{"compound": "TiSe2", "system": "sheet, -1% biaxial strain in its plane", "method": "PBE", "min. optical phonon freq. at Γ (imag. as negative) [1/cm]": 121.9}
{"compound": "Ag-Li-Sn compound Ag3Li3Sn2", "space_group": "#25", "system": "on the lattice of Ag3Zn3Sn2", "method": "PBE", "remark": "doubtful", "D(E) averaged from about 0.2 eV below to about 0.2 eV above EF [states/eV per atom]": 0.348}
{"compound": "tin oxide Sn2O3", "space_group": "#14", "method": "LAK", "directionally averaged hole effective mass (harmonic mean) [m₀]": 1.415}
{"compound": "alpha-MgCl2", "space_group": "R-3m", "method": "r2SCAN+D4", "cell volume per atom [Å^3/atom]": 22, "measured": "volume 21.88 Å³/atom (diffraction)"}
{"compound": "ordered ZnS0.5Se0.5", "space_group": "#115", "system": "-1% biaxial strain in the (001) plane", "method": "PBE", "cell volume per atom [Å^3/atom]": 22}
{"compound": "Ti2HfCN2", "space_group": "#44", "method": "BLYP", "calculated E_gap [eV]": 0.0}
{"compound": "epsilon-Cu3Sn", "space_group": "#59", "system": "-0.75% biaxial strain in the (001) plane", "method": "LDA", "a-axis lattice constant [Å]": 4.177, "unit cell dimension b [Å]": 5.346, "c lattice constant [Å]": 4.786, "density [g/cc]": 9.613, "mean nearest-neighbour distance [Å]": 2.562, "minimum first-shell distance around Cu [Å]": 2.530, "measured": "Cu3Sn (Pmmn): a = 4.32, b = 5.49, c = 4.74 Å (diffraction, on the paper's own axes); unstrained Cu3Sn (orthorhombic Cu3Ti type, Pmmn): density 8.9 g/cm³"}
{"compound": "Fe-Rh-Ni compound FeRhNi2", "space_group": "#156", "method": "MACE-MPA-0 (machine-learned potential)", "cell volume per atom [Å^3/atom]": 12}
{"compound": "In2TeS", "space_group": "Fmmm", "system": "-1% biaxial strain in the (001) plane", "method": "MACE-MPA-0 (machine-learned potential)", "strain energy [meV per atom]": 1.040, "⟨σ∥⟩ (tension positive) [GPa]": -0.541}
{"compound": "NaTiNI", "space_group": "#160", "method": "PET-OMat-S (machine-learned potential)", "enthalpy of formation [eV atom⁻¹]": -0.7}
{"compound": "lanthanum manganese aluminum sulfide La2MnAlS6", "space_group": "#123", "method": "PBEsol", "remark": "doubtful", "D(E) averaged from about 0.2 eV below to about 0.2 eV above EF [states/eV per atom]": 0.156, "spin polarization near EF [%]": -16.32, "largest atomic spin magnetic moment [μ_B]": 3.167}
{"compound": "CoAu2Ag", "space_group": "Pmm2", "system": "+1.5% biaxial strain in the (001) plane", "method": "MACE-MPA-0 (machine-learned potential)", "cell volume per atom [Å^3/atom]": 17}
{"compound": "La2HgGeO6", "space_group": "#123", "method": "MACE-MPA-0 (machine-learned potential)", "cell volume per atom [Å^3/atom]": 14}
{"compound": "sodium vanadium nitride Na3V6N11", "space_group": "#100", "method": "SevenNet-l3i5+D3(BJ) (machine-learned potential)", "cell volume per atom [Å^3/atom]": 13}
{"compound": "ordered In0.2Sc0.8N", "space_group": "#166", "method": "PET-OMat-S (machine-learned potential)", "min. optical phonon freq. at Γ (imag. as negative) [1/cm]": 94.47}
{"compound": "iron vanadium nitride FeVN2", "space_group": "#166", "method": "PBE", "calculated E_gap [eV]": 0.0}
{"compound": "SnCdTe2", "space_group": "C2/m", "system": "on the lattice of SnGeTe2", "method": "PBEsol", "remark": "without LO-TO splitting", "highest-frequency Γ mode without LO–TO splitting [1/cm]": 128}
{"compound": "NbWTe4", "system": "sheet", "method": "SevenNet-l3i5 (machine-learned potential)", "enthalpy of formation [eV atom⁻¹]": -0.3}
{"compound": "HfZrO4", "space_group": "P21/m", "system": "+1.2% biaxial strain in the (010) plane", "method": "PET-OMat-S (machine-learned potential)", "cell volume per atom [Å^3/atom]": 12}
{"compound": "YLuAl2O6", "space_group": "I-42m", "system": "at 15 GPa", "method": "PBE", "dilatation ΔV/V [%]": -6.438}
{"compound": "lithium tantalum niobium oxide Li2TaNbO6", "space_group": "#146", "method": "GLLB-SC", "calculated Eg (direct) [eV]": 6.091}
{"compound": "B5P3As2", "space_group": "R3m", "system": "+3% uniaxial strain along [0001]", "method": "PBEsol", "strain energy [meV per atom]": 12.37, "uniaxial tensile stress (negative in compression) [GPa]": 10.56}
{"compound": "lanthanum bismuth antimonide La4BiSb3", "space_group": "#221", "system": "-0.75% uniaxial strain along [001]", "method": "SevenNet-0 (machine-learned potential)", "cell volume per atom [Å^3/atom]": 35}
{"compound": "Sc2YN3", "space_group": "P-3m1", "method": "PW91", "D(E) averaged from about 0.2 eV below to about 0.2 eV above EF [states/eV per atom]": 0.019}
{"compound": "SnSi4Ge5", "space_group": "Cm", "method": "LDA", "remark": "doubtful: it includes the strain energy of another functional's geometry", "enthalpy of formation [eV atom⁻¹]": 0.0}
{"compound": "ordered Ta0.25Nb0.75P", "space_group": "#5", "system": "+3% biaxial strain in the (001) plane, other dimensions held", "method": "HSEsol", "calculated E_gap [eV]": 0.0}
{"compound": "KO3Br", "space_group": "#160", "method": "PBEsol", "a-axis lattice constant [Å]": 5.927, "c lattice constant [Å]": 8.209, "density [g/cc]": 3.331, "mean nearest-neighbour distance [Å]": 1.915, "minimum first-shell distance around K [Å]": 2.845, "largest K–ligand distance in the first coordination shell [Å]": 3.031, "measured": "a = 6.01, c = 8.162 Å (295 K, powder X-ray diffraction), density 3.24 g/cm³"}
{"compound": "PbTiO3", "space_group": "I4/mcm", "method": "TPSS", "remark": "doubtful: it includes the strain energy of another functional's geometry", "E − E(Pm-3m) [meV per atom]": -0.45}
{"compound": "AlVSe4", "system": "sheet", "method": "HSE06", "remark": "doubtful: the step to a band edge, which was taken from another method's bands, may not hold here", "WF [eV]": 5.5}
{"compound": "Ge3C", "space_group": "#186", "method": "PET-OMat-S (machine-learned potential)", "elastic tensor component C44 [GPa]": 46.35, "VRH Poisson's ratio": 0.266, "calculated Vickers hardness (empirical relation) [GPa]": 6.797, "longitudinal wave velocity of the polycrystalline aggregate [km s⁻¹]": 5.105, "polycrystalline transverse sound velocity [km s⁻¹]": 2.882, "elastic Debye temperature θD [K]": 366.8}
{"compound": "yttrium scandium indium nitride YSc2InN4", "space_group": "#10", "system": "+0.75% biaxial strain in the (001) plane", "method": "PBEsol", "strain energy [meV per atom]": 1.545, "⟨σ∥⟩ (tension positive) [GPa]": 3.090}
{"compound": "VTi2GeSi5", "space_group": "I4mm", "method": "PBEsol", "D(E) averaged from about 0.2 eV below to about 0.2 eV above EF [states/eV per atom]": 0.676}